Computed values

Task: estimate the DFT (PBEsol) result for the Ti-Nb-Co compound TiNbCo2 in #25 (remark: doubtful: it includes the strain energy of another functional's geometry).
Answer: enthalpy of formation -0.24 eV per atom

Q: What does DFT-LDA give for the Pd-Ni-Al compound PdNi5Al6 in #12?
A: The density of states N(E) averaged over approximately EF ± 0.4 eV is 0.402 states/eV per atom.

Q: What does PBE+D3(BJ) give for ScSbSe2Te in #160?
A: The average volume per atom is 26.1 Å^3/atom.

Experimentally, unstrained Rb2PdF6 (Fm-3m) has a volume of 17.48 Å³/atom (diffraction).
Task: estimate the rev-vdW-DF2 result for Rb2PdF6 in Fm-3m (-1% biaxial strain in the (001) plane).
Answer: average volume per atom 17.4 Å^3/atom

Task: estimate the PET-OMAD-S (machine-learned potential) result for CdIn2SnSb4 (cadmium indium tin antimonide) in #8.
Answer: lowest optical phonon frequency at Γ (imaginary shown as negative) 35.23 cm^-1

Q: What does rev-vdW-DF2 give for ordered GeSe0.5S0.5 in #26 (+2.4% (001) biaxial strain, out-of-plane dimension fixed)?
A: The average nearest-neighbor distance is 2.492 angstrom, the shortest center-to-vertex distance in the Ge coordination polyhedron is 2.426 angstrom and the longest Ge bond length in the first coordination shell is 2.609 angstrom.

Q: What does PBE0 give for BaCu2PI in #107?
A: The theoretical energy band gap is 1.74 eV.

Task: estimate the DFT (PBEsol) result for Ga3AlN4 in P-43m (+1% biaxial strain in the (001) plane) (remark: without LO-TO splitting).
Answer: highest Γ-point phonon frequency 686 cm^-1

Task: estimate the MACE-MPA-0 (machine-learned potential) result for SnZnTe2 (tin zinc telluride) in #166.
Answer: elastic modulus C44 20.00 GPa, isotropic Poisson ratio (VRH) 0.343, vL (polycrystal) 3.205 km s⁻¹, transverse wave speed cT in a polycrystalline solid 1.566 km s⁻¹ and Debye temperature from elastic constants 172.5 K

Task: estimate the DFT (PBE) result for NaLaZr2O6 (sodium lanthanum zirconium oxide) in #51.
Answer: theoretical energy band gap 3.66 eV

Q: What does DFT (PBE) give for HfFe2SnSb in I4mm (remark: not the ground state)?
A: The magnetic moment is 0.00 μB/atom.

Q: What does DFT (PBEsol) give for Sn6SSe3Te2 in #12 ((001) plane strained biaxially by +1.2%)?
A: The theoretical energy band gap is 0.00 eV.